AgAl2O3Cl (Cm, monoclinic) by DFT-r2SCAN -> average of the 2 shortest interatomic distances from the Cl site 2.432 Å
NaBaBi (P4/nmm, tetragonal) by DFT-r2SCAN -> calculated min. direct gap 0.860 eV
CaSn3Te4 (Pm-3m) by SG4 -> bulk elastic modulus 48 GPa
Hf2TiSiO8 (I-4m2, tetragonal) by DFT-r2SCAN -> maximum zone-centre phonon frequency ω_max of the modelled cell 974.7 cm-1, HfSiO4–HfTiO4 mixing energy (I41/amd endmembers as reference) 11.80 meV atom⁻¹
Ta2Fe (P-3m1, trigonal), at 2.5 GPa by DFT-HSE06 -> softest optical mode frequency at q = 0 (negative if unstable) 141.4 cm-1
Cs2AsF5 (I4mm, tetragonal) by GW (G0W0@LDA) -> calculated min. direct gap 7.639 eV
Ba2CaPbSe4 (P2/m, monoclinic), on the lattice of Ba2CaPbTe4 by DFT-r2SCAN -> avg. NN distance rNN 3.331 Å, average of the 6 shortest interatomic distances from the Se site 3.386 Å
TaNbGe (Fmmm, orthorhombic), +2% uniaxial strain along [001], other dimensions held by DFT-r2SCAN -> DOS near EF (about ±0.2 eV) 0.635 states/eV per atom, E_strain 7.002 meV atom⁻¹, tension-positive uniaxial stress 6.481 GPa
SrTiO3 (strontium titanium trioxide) (P21/m, monoclinic) by PBE0 -> calculated energy band gap 6.54 eV [experimental value: SrTiO3 (Pm-3m): band gap 3.2 eV (powder, photoelectrochemical photocurrent spectrum)]
Ga2GeSe (I-42d, tetragonal), at 4 GPa by MS2 -> calculated min. direct gap 1.078 eV
ordered Mg0.2Zn0.8S0.8Se0.2 (R3m, rhombohedral), +1% biaxial strain in the (0001) plane by DFT-r2SCAN -> softest optical mode frequency at q = 0 (negative if unstable) 43.68 cm-1, average electronic part of the relative permittivity 5.226, zero-frequency electronic refractive index (directional average) 2.286, ne − no -0.035
ordered SnSSe0.5Te0.5 (P3m1, trigonal) by vdW-DF-cx -> atomic volume 25.8 Å³ per atom
Zn8SeTe7 (P3m1), -3% biaxial strain in the (10-10) plane by PET-OMAD-S (machine-learned potential) -> E_strain 14.38 meV atom⁻¹, direction-averaged in-plane stress σip (positive for tension) -2.870 GPa
NbRuIrCo (Pmmm), +0.8% biaxial strain in the (001) plane by HSE03+SOC -> DOS near EF (about ±0.2 eV) 0.524 states/eV per atom, avg. Fermi velocity vF 5.296 10⁵ m/s, E_strain 2.852 meV atom⁻¹, direction-averaged in-plane stress σip (positive for tension) 4.067 GPa
Be3Cd2STe4 (Cm, monoclinic) by DFT-r2SCAN -> ΔHf -0.52 eV per atom
SnGe2C (R3m), at 6 GPa by vdW-DF-cx -> atomic volume 18.6 Å³ per atom
MgLaCoAl2 (P4/mmm, tetragonal) by SevenNet-l3i5 (machine-learned potential) (remark: without LO-TO splitting) -> highest phonon wavenumber at q = 0 (without LO–TO splitting) 483 cm-1
ordered Sn0.75Si0.25S2 (P-4, tetragonal) by DFT-r2SCAN -> electron effective mass m* 0.45 m_e
LaTi2TaO8 (I-4m2, tetragonal) by DFT-r2SCAN -> lattice parameter a 7.046 Å, c 6.349 Å, volumetric mass density 5.727 g/cm³, avg. NN distance rNN 1.883 Å
SiSn (Cm), at 6 GPa by BEEF-vdW -> atomic volume 25.4 Å³ per atom
SiZr2TiO8 (Cmm2, orthorhombic) by DFT-PBEsol (remark: doubtful) -> electron effective mass m* 1.58 m_e
VTe2 (vanadium(IV) telluride) (R3m, rhombohedral), on the lattice of TaTe2 by DFT (LDA) -> DOS near EF (about ±0.2 eV) 0.579 states/eV per atom, avg. Fermi velocity vF 1.988 10⁵ m/s, degree of spin polarisation around EF -49.06 %, max. atomic spin moment ms 0.813 μB
ScGaO3 (R32) by DFT-PBEsol -> electron effective mass m* 0.44 m_e
WAl (Pmma) by r²SCAN+D3(BJ) -> DOS near EF (about ±0.2 eV) 0.438 states/eV per atom, avg. Fermi velocity vF 6.095 10⁵ m/s
TiPdSi2 (Pmn21, orthorhombic) by DFT (LDA) (remark: doubtful: it includes the strain energy of another functional's geometry) -> ΔHf -0.60 eV per atom
Ag2Sc2S3Se (C2), +2% biaxial strain in the (001) plane by PET-OMAD-S (machine-learned potential) -> E_strain 2.478 meV atom⁻¹, direction-averaged in-plane stress σip (positive for tension) 0.800 GPa
CaInAlGe2 (P3m1) by DFT-r2SCAN -> ΔHf -0.39 eV per atom
AgTi4 (I4/mmm, tetragonal) by DFT-PBEsol -> atomic volume 16.6 Å³ per atom
ordered Cd0.4Hg0.4Zn0.2S (R3m, rhombohedral) by DFT-HSE06 -> lattice parameter a 4.103 Å, c 50.52 Å, volumetric mass density 5.761 g/cm³, avg. NN distance rNN 2.491 Å, shortest center-to-vertex distance in the S coordination polyhedron 2.342 Å, maximum first-shell S–neighbour separation r_max 2.549 Å
TaAg2Al3 (P4mm, tetragonal) by SOGGA11 -> softest optical mode frequency at q = 0 (negative if unstable) 31.24 cm-1
Ta5Mo3 (Pmm2, orthorhombic) by PET-OMat-S (machine-learned potential) -> Hill-averaged shear modulus GH 59.52 GPa, Young's modulus (Voigt–Reuss–Hill average) 163.2 GPa, Poisson's ratio (Voigt–Reuss–Hill average) 0.371, longitudinal sound velocity vl (polycrystalline) 4.497 km/s, aggregate shear-wave velocity VS 2.035 km/s, Debye temperature (elastic) 264.5 K
ZrNbB4 (Pmma, orthorhombic), 2 + 2 superlattice by DFT-r2SCAN -> average distance from Nb to its 12 nearest neighbors 2.487 Å